{"compound": "SrFe7Sc15InS32", "space_group": "R3m", "method": "HSE06 hybrid DFT", "calculated bandgap energy [eV]": 2.19}
{"compound": "TiNi2Pt intermetallic", "space_group": "P4/mmm", "method": "r2SCAN meta-GGA", "modulus of elasticity in shear [GPa]": 116, "Young's modulus E [GPa]": 297}
{"compound": "Si2Te2SeS", "space_group": "C2", "system": "(021) slab", "method": "r2SCAN+rVV10", "surface energy per unit area [J m⁻²]": 0.60}
{"compound": "LiRh5In4", "space_group": "C2/m", "method": "DFT (PBEsol)", "bulk modulus K [GPa]": 160}
{"compound": "barium gallium oxide (Ba2Ga2O5)", "space_group": "Imma", "method": "r2SCAN meta-GGA", "formation enthalpy [eV per atom]": -2.46}
{"compound": "HfV2O7", "space_group": "P63/mmc", "method": "r2SCAN meta-GGA", "density ρ [g/cc]": 3.33, "decomposition energy (negative if stable) [meV/atom]": -39, "cohesive energy of the solid [eV per atom]": 6.47}
{"compound": "Rb3NbTeS3", "space_group": "P1", "method": "r2SCAN+rVV10", "bulk modulus K [GPa]": 18}
{"compound": "KSr4Ti2Ta6Ru16Sn8", "space_group": "I4mm", "method": "r2SCAN+rVV10", "remark": "the magnetic order is undecided", "magnetization M [μ_B/atom]": 0.00}
{"compound": "calcium dysprosium tantalum oxide (Ca2DyTaO6)", "space_group": "Pc", "system": "U: 5, valence: 3", "method": "r2SCAN+U, with Dy³⁺ and U = 5 eV", "top of the occupied 4f states (r2SCAN+U) [eV]": -1.4, "energy position of the first unoccupied 4f state from r²SCAN+U [eV]": 4.8}
{"compound": "Ir3CuBe4 intermetallic", "space_group": "Im-3m", "method": "r2SCAN meta-GGA", "formation enthalpy [eV per atom]": -0.54}
{"compound": "strontium cobalt molybdenum oxide (Sr2CoMoO6)", "space_group": "C2/m", "method": "r2SCAN+U", "average volume per atom [A^3/atom]": 12.4}
{"compound": "AgIn3Te2Se3", "space_group": "P1", "method": "r2SCAN+rVV10", "bulk modulus K [GPa]": 30}
{"compound": "SmZrO2N", "space_group": "Pmn2_1", "system": "(010) slab", "method": "the study of adsorption in HSE06+D4 (starting from r2SCAN's structures)", "adsorption energy E_ads of CO calculated using HSE06 with the D4 dispersion correction [eV]": -0.48}
{"compound": "europium molybdenum oxide (Eu2MoO6)", "space_group": "C2/c", "method": "r2SCAN meta-GGA", "modulus of elasticity in shear [GPa]": 53, "Young's modulus E [GPa]": 138}
{"compound": "sodium strontium tantalum oxide (Na3Sr2TaO6)", "space_group": "Fddd", "system": "(103) slab", "method": "r2SCAN meta-GGA", "r2SCAN molecular adsorption energy of H2 [eV]": -0.08}
{"compound": "ThCu5 intermetallic", "space_group": "F-43m", "method": "r2SCAN meta-GGA", "magnetization M [μ_B/atom]": 0.00}
{"compound": "NbAu7", "space_group": "Fm-3m", "method": "r2SCAN meta-GGA", "bulk modulus K [GPa]": 154}
{"compound": "titanium niobium nitride (Ti2Nb2N5)", "space_group": "Cmcm", "method": "DFT (PBEsol)", "formation enthalpy [eV per atom]": -1.42}
{"compound": "scandium cobalt silicide (Sc2Co3Si)", "space_group": "P6_3/mmc", "method": "r2SCAN meta-GGA", "average volume per atom [A^3/atom]": 13.8, "experiment": "volume 13.96 Å³/atom (diffraction)"}
{"compound": "copper selenide (CuSe)", "space_group": "P6_3mc", "method": "r2SCAN meta-GGA", "magnetization M [μ_B/atom]": 0.00}
{"compound": "zirconium germanide (Zr2Ge)", "space_group": "I4/mcm", "system": "(103) slab", "method": "r2SCAN meta-GGA", "surface energy per unit area [J m⁻²]": 2.12}
{"compound": "K2VSbSe2S3", "space_group": "Pnma", "method": "r2SCAN+rVV10", "bulk modulus K [GPa]": 16}
{"compound": "Zr6C5N", "space_group": "C2/m", "system": "(131) slab", "method": "r2SCAN meta-GGA", "surface energy per unit area [J m⁻²]": 1.64}
{"compound": "Pt2In2Al intermetallic", "space_group": "P-3m1", "method": "r2SCAN meta-GGA", "bulk modulus K [GPa]": 142}
{"compound": "KSc2AsS2", "space_group": "P-3m1", "method": "r2SCAN+rVV10", "modulus of elasticity in shear [GPa]": 43, "Young's modulus E [GPa]": 105}
{"compound": "Zr8AgAl2Pb4N4", "space_group": "Pm", "method": "r2SCAN meta-GGA", "magnetization M [μ_B/atom]": 0.00}
{"compound": "MgPt4Sn7 intermetallic", "space_group": "P-43m", "system": "(111) slab", "method": "r2SCAN meta-GGA", "surface energy per unit area [J m⁻²]": 0.68}
{"compound": "BaLa11 intermetallic", "space_group": "P-3m1", "method": "r2SCAN+rVV10", "⟨γ⟩_Wulff [J m⁻²]": 0.72, "relative area of the most exposed facet family in the Wulff construction [%]": 33, "flatness of the equilibrium crystal shape": 1.52, "elongation of the Wulff shape": 1, "particle sphericity from the Wulff construction": 0.90, "formation energy of a 5-nanometer particle [eV per atom]": 0.246}
{"compound": "Ag3ScSb2S6", "space_group": "R-3", "method": "r2SCAN+rVV10", "average volume per atom [A^3/atom]": 24.9}
{"compound": "Bi6Hf9Te16", "space_group": "P-1", "method": "r2SCAN+rVV10", "magnetization M [μ_B/atom]": 0.00}
{"compound": "Na3TaO4", "space_group": "I-43m", "method": "r2SCAN meta-GGA", "modulus of elasticity in shear [GPa]": 53, "Young's modulus E [GPa]": 129}
{"compound": "cobalt palladium germanide (CoPdGe2)", "space_group": "Pmc2_1", "method": "r2SCAN meta-GGA", "density ρ [g/cc]": 8.88, "decomposition energy (negative if stable) [meV/atom]": 10, "cohesive energy of the solid [eV per atom]": 4.40, "N(E_F) [per eV per atom]": 0.15}